Calculated properties

Task: estimate the DFT-PBEsol result for MgAg2SiS4 (Aem2).
Answer: density 3.902 g/cm³, mean distance to the nearest neighbour 2.260 Å, lattice constant a 7.904 Å, lattice constant b 7.961 Å and lattice constant c 10.72 Å

Task: estimate the PET-OMat-S (machine-learned potential) result for AgTlSe2 (R-3m).
Answer: shear modulus (Hill average) 15.04 GPa, Young's modulus (Hill average) 40.59 GPa, energy relative to the P3m1 structure 21.63 meV/atom, Poisson's ratio (Hill average) 0.350, longitudinal speed of sound in a polycrystal 2.833 km/s and transverse speed of sound in a polycrystal 1.361 km/s

Experimentally, CuInSe2 (I-42d) has a volume of 24.24 Å³/atom (diffraction).
Q: What does PET-MAD-S 1.6 (machine-learned potential) give for CuInSe2 (P3m1)?
A: The volume is 24.5 Å³ per atom.

Task: estimate the DFT (LDA) result for Zr2TiSnS8 (P2/m).
Answer: bulk modulus 47 GPa

Task: estimate the Stillinger-Weber (force field) result for a freestanding sheet of WSeS (+0.75% uniaxial strain along the shortest lattice vector).
Answer: energy relative to the unstrained cell 0.632 meV/atom and uniaxial stress, positive in tension 0.907 N/m

Task: estimate the DFT-PBE result for Ca2AlTaO6 (P4/mmm).
Answer: elastic constant C13 93.59 GPa, elastic constant C33 292.1 GPa and elastic constant C44 82.06 GPa

Q: What does DFT-PBE give for LaNiHgSi (Cmmm) (+2% biaxial strain in the (001) plane)?
A: The volume is 21.3 Å³ per atom.

Task: estimate the DFT-r2SCAN result for Ag2InGaS4 (I-4).
Answer: elastic constant C33 74.21 GPa, elastic constant C44 22.24 GPa, Poisson's ratio (Hill average) 0.375, longitudinal speed of sound in a polycrystal 4.262 km/s, transverse speed of sound in a polycrystal 1.905 km/s and elastic Debye temperature 224.9 K

Task: estimate the SevenNet-0 (machine-learned potential) result for CrTaO4 (I41md) (+3% biaxial strain in the (001) plane).
Answer: volume 11.8 Å³ per atom

Task: estimate the SCAN result for Pb6SnS7 (R-3) (remark: doubtful: the gap is so narrow that the bands may be inverted).
Answer: hole mass (harmonic mean over directions) 0.104 m_e

Q: What does GFN1-xTB (tight binding) give for GeSi3 (Pmm2)?
A: The calculated band gap is 0.25 eV.

Task: estimate the DFT-PBEsol result for B2SbAs (P-4m2) (using the B2SbP cell parameters).
Answer: mean distance to the nearest neighbour 2.081 Å and mean distance from the As site to its 4 nearest neighbours 2.049 Å

Task: estimate the PET-OMAD-S (machine-learned potential) result for In5P3As2 (Cm) (-0.5% uniaxial strain along [001]).
Answer: volume 26.4 Å³ per atom

Measurements on FeSi (P213) find a formation enthalpy of -80.33 kJ/mol (298 K).
Q: What does DFT-PBE give for FeSi (C2/m)?
A: The formation energy is -0.34 eV per atom.

Task: estimate the DFT-PBEsol result for TaNbP2 (Cm).
Answer: shortest distance from Ta to its first shell of neighbours 2.514 Å and longest distance from Ta to its first shell of neighbours 2.526 Å

Task: estimate the DFT-HSE06 result for GeSiO4 (Cmmm) (on the lattice of SnSiO4).
Answer: calculated band gap 2.60 eV

Q: What does DFT-PBEsol give for YTaAg3Ga3 (P-4m2)?
A: The formation energy is -0.14 eV per atom.

Task: estimate the DFT-PBE result for IrCoSi4 (R-3m).
Answer: density of states within about 0.2 eV of the Fermi level 0.364 states/eV per atom

Task: estimate the DFT-PBEsol result for In2AlSb3 (I-4m2).
Answer: bulk modulus 47 GPa

Q: What does DFT-PBEsol give for CaLaAlO4 (I4mm)?
A: The calculated band gap is 2.97 eV.

Q: What does DFT (LDA) give for Ga5InAs6 (P3m1)?
A: The formation energy is -0.30 eV per atom.

Experiment gives unstrained CsSnCl1.5Br1.5 (alloy, Pm-3m) a band gap of 2.26 eV (diffuse reflectance).
Q: What does HSE06@PBE give for Cs2Sn2Cl3Br3 (P4mm) ((110) biaxial strain, ε = -0.8%)?
A: The calculated band gap is 0.95 eV.

Q: What does rVV10 give for NbAs (P6_3mc) (remark: doubtful)?
A: The density of states within about 0.2 eV of the Fermi level is 0.628 states/eV per atom.

Task: estimate the LAK result for TiTaAlC (P-6m2).
Answer: density of states within about 0.2 eV of the Fermi level 0.321 states/eV per atom